| compound | symmetry | case | theory | remark | result | experiment |
|---|---|---|---|---|---|---|
| brookite titanium(IV) oxide | Pbca | +2.4% (001) biaxial strain | PBEsol | doubtful | E_strain 11.20 meV atom⁻¹ | - |
| ordered GeS0.5Se0.5 | - | isolated sheet, +2% uniaxial strain along the shortest lattice vector | PBEsol | - | min. optical phonon freq. at Γ (imag. as negative) 61.67 cm-1 | - |
| PbSnAs2 | - | sheet | PBE+D3(BJ) | - | average two-dimensional elastic modulus E2D 54.30 N/m | - |
| AlN (aluminium nitride) | - | isolated sheet | PBE | - | average two-dimensional elastic modulus E2D 114.3 N/m | - |
| cubic boron monophosphide | - | - | PBE+D3(BJ) | - | Voigt-Reuss-Hill Poisson ratio ν_VRH 0.128; empirical Vickers hardness estimate 25.51 GPa; longitudinal wave velocity of the polycrystalline aggregate 11.44 km/s; transverse wave speed cT in a polycrystalline solid 7.467 km/s; θD from elastic constants 1081 K | Poisson's ratio = 0.19, microindentation hardness = 32 GPa (sphalerite, 100 g load), Debye temperature = 985 K |
| B2 MgAg | Pm-3m | at 4 GPa | PBE+D3(BJ) | - | DOS within ~0.2 eV of EF 0.268 states/eV per atom; average vF 12.88 10⁵ m/s; polarization-averaged intraband plasma energy 8.699 eV; product of resistivity and electron mean free path, averaged over directions 8.857 10⁻¹⁶ Ω m² | - |
| tetragonal Mg2PbSn2S5 | I4/mmm | -1% (001) biaxial strain | PBE | - | lattice strain Δd/d0 of the (001) planes 0.272 % | - |
| L10 NiFe | P4/mmm | initial space group Cmmm | PBEsol | - | magnetization M 1.58 μB/atom | NiFe (alloy, Fm-3m): saturation moment per atom = 1.64 μB (magnetic induction) |
| orthorhombic Sr2BiNbO6 | Pmm2 | - | AM05 | doubtful: it includes the strain energy of another functional's geometry | enthalpy of formation -2.32 eV atom⁻¹ | - |
| hexagonal Pd6TlBBi | P-6 | - | WC | - | computed energy band gap 0.00 eV | - |
| orthorhombic AuCuSn2 | Pnnm | - | PBE | - | DOS within ~0.2 eV of EF 0.324 states/eV per atom | - |
| trigonal PbZnSe2 | P3m1 | - | rev-vdW-DF2 | - | enthalpy of formation -0.48 eV atom⁻¹ | - |
| monoclinic ordered Ge0.875Si0.125 | C2/m | -0.5% (001) biaxial strain | HSE06@PBE | - | computed energy band gap 0.70 eV | - |
| trigonal Ge2As2Te5 | P-3m1 | +3% (0001) biaxial strain | rev-vdW-DF2 | - | lattice strain Δd/d0 of the (0001) planes -3.236 % | - |
| orthorhombic PbSrHf2O6 | Pmm2 | - | PBE | - | unit cell dimension a 4.148 Å; b lattice parameter 8.319 Å; lattice parameter c 4.213 Å; ρ 8.543 g/cc; mean nearest-neighbor separation 2.166 Å | - |
| trigonal GaAl2AsSb2 | P3m1 | -2.25% (0001) biaxial strain | PBEsol | - | V/N 25.9 Å³ per atom | - |